Calculated properties

According to r2SCAN, pyrite-type SiN2 (uniaxial [110] strain of +1.5%, laterally clamped) (remark: without LO-TO splitting) has a highest phonon wavenumber at q = 0 (without LO–TO splitting) of 1011 cm^-1.

According to PBEsol, Li2PbGeS3Se (Cm) (+2% (010) biaxial strain) (remark: without LO-TO splitting) has a highest phonon wavenumber at q = 0 (without LO–TO splitting) of 378 cm^-1.

At the rVV10 level, AgGeSeS2 (C2/m) (+1.5% (001) biaxial strain) (remark: without LO-TO splitting) shows a highest phonon wavenumber at q = 0 (without LO–TO splitting) of 365 cm^-1.

At the PBEsol level, Cs3Ag3As2 (R-3m) (remark: without LO-TO splitting) shows a highest phonon wavenumber at q = 0 (without LO–TO splitting) of 233 cm^-1.

According to r2SCAN, MgBe4SSe4 (I-4m2) (remark: without LO-TO splitting) has a highest phonon wavenumber at q = 0 (without LO–TO splitting) of 594 cm^-1.

At the PBEsol level, monoclinic gallium sesquisulfide (under uniaxial strain of -1.5% in the [010] direction) (remark: without LO-TO splitting) shows a highest phonon wavenumber at q = 0 (without LO–TO splitting) of 395 cm^-1. When unstrained Ga2S3 (Cc) is measured, the highest zone-centre phonon is 411 cm⁻¹ (powder, infrared spectroscopy).

At the PET-MAD-S 1.6 (machine-learned potential) level, titanium (P6/mmm) (under uniaxial strain of +1.5% in the [0001] direction) (remark: without LO-TO splitting) shows a highest phonon wavenumber at q = 0 (without LO–TO splitting) of 212 cm^-1.

At the r2SCAN level, ZrPtGa (P63/mmc) (remark: without LO-TO splitting) shows a highest phonon wavenumber at q = 0 (without LO–TO splitting) of 252 cm^-1.

At the HSE06 level, epsilon-tetramanganese nitride (under 12 GPa) (remark: without LO-TO splitting) shows a highest phonon wavenumber at q = 0 (without LO–TO splitting) of 659 cm^-1.

At the PET-OMAD-S+D3(BJ) (machine-learned potential) level, K4Cu4SeS3 (Imm2) (remark: without LO-TO splitting) shows a highest phonon wavenumber at q = 0 (without LO–TO splitting) of 340 cm^-1.

According to r2SCAN, Zn3SnS4 (I-42m) (remark: without LO-TO splitting) has a highest phonon wavenumber at q = 0 (without LO–TO splitting) of 308 cm^-1.

According to HSE06, Rh3Ru (Pm-3m) (remark: without LO-TO splitting) has a highest phonon wavenumber at q = 0 (without LO–TO splitting) of 229 cm^-1.

At the PBEsol level, MnIr2 (Cmmm) (+3.6% uniaxial strain along [010], other dimensions held) (remark: without LO-TO splitting) shows a highest phonon wavenumber at q = 0 (without LO–TO splitting) of 246 cm^-1.

At the r2SCAN level, niobium diphosphide (C2/m) (-1% (001) biaxial strain) (remark: without LO-TO splitting) shows a highest phonon wavenumber at q = 0 (without LO–TO splitting) of 445 cm^-1.

At the PET-OMat-S (machine-learned potential) level, La3YS8 (P1) (remark: without LO-TO splitting) shows a highest phonon wavenumber at q = 0 (without LO–TO splitting) of 468 cm^-1.

At the r2SCAN level, In4AsPSb2 (Cm) (+1.2% [010]/[100] shear strain) (remark: without LO-TO splitting) shows a highest phonon wavenumber at q = 0 (without LO–TO splitting) of 301 cm^-1.

According to PBEsol, TaNbRu4Cu2 (I4/mmm) (remark: without LO-TO splitting) has a highest phonon wavenumber at q = 0 (without LO–TO splitting) of 246 cm^-1.

At the PBEsol level, zinc blende mercuric selenide (remark: without LO-TO splitting) shows a highest phonon wavenumber at q = 0 (without LO–TO splitting) of 125 cm^-1. In experiments on it, the highest zone-centre phonon is 133 cm⁻¹ (90 K, Raman scattering).

According to PET-MAD-S 1.6+D3(BJ) (machine-learned potential), Ga7As6P (I-4m2) (remark: without LO-TO splitting) has a highest phonon wavenumber at q = 0 (without LO–TO splitting) of 355 cm^-1.

At the HSE06 level, YSH (P6_3/mmc) (-2% (11-20) biaxial strain) (remark: without LO-TO splitting) shows a highest phonon wavenumber at q = 0 (without LO–TO splitting) of 1271 cm^-1.

At the PBEsol level, SnGe3 (I-42d) (remark: without LO-TO splitting) shows a highest phonon wavenumber at q = 0 (without LO–TO splitting) of 270 cm^-1.

According to PBEsol, In3GaAlSb5 (R3m) (remark: without LO-TO splitting) has a highest phonon wavenumber at q = 0 (without LO–TO splitting) of 309 cm^-1.

At the PBEsol level, Sr5MgS6 (C2/m) (under uniaxial strain of +2.4% in the [010] direction) (remark: without LO-TO splitting) shows a highest phonon wavenumber at q = 0 (without LO–TO splitting) of 256 cm^-1.

According to PBEsol, gallium antimonide (+1.2% [001]/[110] shear strain) (remark: without LO-TO splitting) has a highest phonon wavenumber at q = 0 (without LO–TO splitting) of 220 cm^-1. Experimentally, unstrained GaSb (zinc blende, F-43m) has a highest zone-centre phonon of 225.6 cm⁻¹ (Raman scattering).